[DFT (LDA)] BSe in Fmm2: calculated E_g = 1.69 eV
[Stillinger-Weber (force field)] Zn2SeTe in P-4m2, +1% [001] uniaxial strain: elastic strain energy = 0.507 meV per atom, σ_uniaxial (tensile > 0) = 0.634 GPa
[DFT (PBEsol)] Ca4N2HBr in R-3m: C33 = 88.57 GPa, C44 = 32.55 GPa, ν_VRH = 0.219, v_L (polycrystal) = 5.917 km s⁻¹, speed of sound (shear waves, polycrystal) = 3.550 km s⁻¹, θ_D from the mean sound velocity = 449.0 K
[PBEsol+DMFT] AgScMnCl6 in P312: highest long-lived on-site d-electron moment in the paramagnetic (PM) phase = 4.865 μB, largest instantaneous d-shell moment m_inst = 4.879 μB
[LAK] HfZrGeN in P-6m2, fixed HfZrSnN cell: electronic DOS in a window of about ±0.2 eV centered on the Fermi energy = 0.393 states/eV per atom
[DFT (LDA)] TiSi in P4/mmm, on the lattice of TiAl (remark: doubtful): electronic DOS in a window of about ±0.2 eV centered on the Fermi energy = 0.556 states/eV per atom
[DFT (PBEsol)] Ca2ZnTe3 in P-3m1: ΔE_f = -1.09 eV atom⁻¹
[DFT (r2SCAN)] BeCu2SnSeS3 in P1: min. optical phonon freq. at Γ (imag. as negative) = 74.77 cm-1
[hybrid DFT (HSE06)] Zr3N in P6322: calculated E_g = 0.00 eV
[LDA (VWN)] YPtSb in F-43m, -0.75% [111] uniaxial strain (remark: doubtful: the gap is so narrow that the bands may be crossed or inverted): calculated E_g = 0.05 eV; vs experimental value: unstrained YPtSb (F-43m): band gap 0.16 eV (high-temperature resistivity)
[hybrid DFT (HSE06)] Sr2Cu2SiGe in P-6m2: calculated E_g = 0.00 eV
[r²SCAN+SOC] YLaSi2 in Pmc21, on the lattice of CaLaSi2: calculated E_g = 0.00 eV
[HISS] BaCdIn3 in I-4m2, -2% uniaxial strain along [100]: electronic DOS in a window of about ±0.2 eV centered on the Fermi energy = 0.232 states/eV per atom, elastic strain energy = 2.642 meV per atom, σ_uniaxial (tensile > 0) = -1.429 GPa
[SCAN] K4GaI5 in I4: directionally averaged hole effective mass (harmonic mean) = 1.250 m₀
[DFT (LDA)] In4BSb5 in Imm2, -0.5% (001) biaxial strain: calculated E_g = 0.00 eV
[optB88-vdW] Ti2CuGe in P4/mmm, -1% (001) biaxial strain (remark: without LO-TO splitting): maximum zone-center phonon frequency (no LO-TO splitting) = 303 cm-1